Computed values

Compound, Space group, System, Functional, Remark, Result, experiment
LaScO3, P21/m, -, DFT-PBEsol, doubtful: it includes the strain energy of another functional's geometry, enthalpy of formation -3.53 eV/atom, -
Sb2SSeTe, No. 11, "sheet, 2-layer stack", PBE+D3, -, harmonic average of the effective mass of holes over crystal directions 0.877 m_0, -
Bi2Te2S, No. 166, "sheet, 2-layer stack", HSE06@PBE, -, computed electronic band gap 0.85 eV, "bulk Bi2Te2S (R-3m): band gap = 0.22 eV (polycrystal, from the Seebeck coefficient against temperature)"
PbSnTe2 (110) surface, No. 123, d_slab = 9.5 Å, DFT-PBEsol, -, electron affinity χ 3.87 eV, -
ordered Sc0.5Al0.5N (11-20) surface, No. 166, d_slab = 4.5 Å, BLYP, -, electron affinity χ 2.94 eV, -
RuCo2 (0001) surface, No. 164, d_slab = 12.5 Å, vdW-DF-C09, -, magnetic moment per atom 0.99 μ_B/atom, -
zincblende iron mononitride (110) surface, -, d_slab = 4.4 Å, DFT-r2SCAN, doubtful, vacuum work function 4.75 eV, -
ordered Cd0.8Zn0.2Te (11-20) surface, No. 160, d_slab = 9.1 Å, optB88-vdW, -, ionisation energy 5.40 eV, -
ordered Zr0.5Ti0.5Si (100) surface, No. 31, d_slab = 5.6 Å, DFT-PBE, -, vacuum work function 3.87 eV, -
AlInGa6P2As6, Cm, -, PET-OMat-S (machine-learned potential), -, shear modulus (VRH average) 37.36 GPa; modulus of elasticity (Hill average) 93.10 GPa; ω_max(Γ) of the simulation cell 376.0 cm⁻¹; InGa3PAs3–AlGa3PAs3 mixing energy (Pm endmembers as reference) 1.810 meV per atom, -
Mo2SeTe3, P3m1, "As substituting for Se, 1 in 4", DFT (LDA), doubtful: it includes the strain energy of another functional's geometry, substitution energy 1.08 eV, -
ordered ZrS0.5SeTe0.5, No. 6, "sheet, 2-layer stack", PBE+D3(BJ), doubtful, vacuum work function 5.17 eV, -
ordered Ge0.5Si0.5O2 (110) surface, No. 20, d_slab = 15.2 Å, DFT-PBE, -, computed minimum direct band gap 4.109 eV, -
Se8S, No. 1, -, PBEsol+D3, doubtful: it includes the strain energy of another functional's geometry, ΔE_mix vs. P3121 Se and P3121 S 17.86 meV per atom, -
RuIrBr6, No. 162, "neutral point defect Br_i, 24 atoms/cell", vdW-DF-cx, -, density of electronic states g(E) within roughly 0.4 eV on either side of the Fermi level 0.311 states/eV per atom, -
HfTa2C3 (001) surface, No. 71, d_slab = 14.4 Å, DFT-r2SCAN, -, density of electronic states g(E) within roughly 0.2 eV on either side of the Fermi level 0.276 states/eV per atom, -
Co3AlFe2, No. 164, -, DFT-PBE, -, cell volume per atom 11.6 Å³/atom, -
ordered In0.8Ga0.2As (010) surface, No. 44, d_slab = 10.8 Å, DFT-r2SCAN, -, ionisation energy 5.10 eV, -
Cd3SSeTe, No. 156, -, DFT-PBE, -, lattice parameter a 4.417 Å; cell length c 10.85 Å, -
PtCoGeSi (110) surface, No. 99, d_slab = 9.3 Å, PET-OMat-S (machine-learned potential), -, specific surface energy 0.72 J/m², -
ordered Hf0.5Zr0.5SeTe, No. 10, -, PBE+D3(BJ), -, cell volume per atom 26.5 Å³/atom, -
SbVSe4, No. 10, "sheet, thickness 1 layer", PBE+D3(BJ), -, average nearest-neighbor distance ⟨d_NN⟩ 2.545 Å; thickness d from the bottommost to the topmost atom 3.134 Å; lattice parameter a 3.540 Å; b-axis length 6.656 Å, -
alpha-lithium gallate (11-20) surface, No. 166, d_slab = 4.4 Å, HSE06@PBE, -, electron affinity χ 3.16 eV, -
chalcopyrite silver gallium telluride (110) surface, -, d_slab = 8.9 Å, HSE06@PBE, -, computed minimum direct band gap 2.078 eV, "bulk AgGaTe2 (chalcopyrite, I-42d): band gap = 1.32 eV (300 K)"
AlBN2 (11-20) surface, No. 160, d_slab = 4.3 Å, HSE06@PBE, -, electron affinity χ 3.30 eV, -
BiTaSe4, No. 10, "sheet, thickness 1 layer", PBE+D3(BJ), -, density of electronic states g(E) within roughly 0.2 eV on either side of the Fermi level 0.180 states/eV per atom, -
YScGaAlN4, P2/m, -, DFT-PBE, -, mass density 5.091 g cm⁻³; average nearest-neighbor distance ⟨d_NN⟩ 2.086 Å; lattice parameter a 5.538 Å; b-axis length 3.181 Å; cell length c 5.547 Å; β (conventional cell) 106.9 °, -
CaMg2Bi2 (0001) surface, No. 164, d_slab = 22.8 Å, DFT-PBEsol, -, average nearest-neighbor distance ⟨d_NN⟩ 2.959 Å; film thickness measured between the outermost atomic centers 20.34 Å; minimum distance between any two atoms 2.811 Å, -
rhombohedral aluminum carbide, -, "neutral point defect Al_C (6-fold site), C-rich chemical potentials, 28 atoms per supercell, biaxial ε_∥ = -1.5% in (0001)", TPSS, doubtful: it includes the strain energy of another functional's geometry, formation enthalpy 6.29 eV, -
ordered Sn0.5Ge0.25Si0.25O2, No. 3, "neutral point defect V_Sn (site 1 of 2), 48-atom supercell, referenced to the pure elements", DFT-r2SCAN, -, formation enthalpy 11.85 eV, -
Cs2FI, No. 127, -, DFT-r2SCAN, doubtful: it includes the strain energy of another functional's geometry, enthalpy of formation -2.30 eV/atom, -
chalcopyrite cadmium germanium arsenide (110) surface, -, d_slab = 8.4 Å, MACE-MPA-0 (machine-learned potential), -, specific surface energy 0.44 J/m², -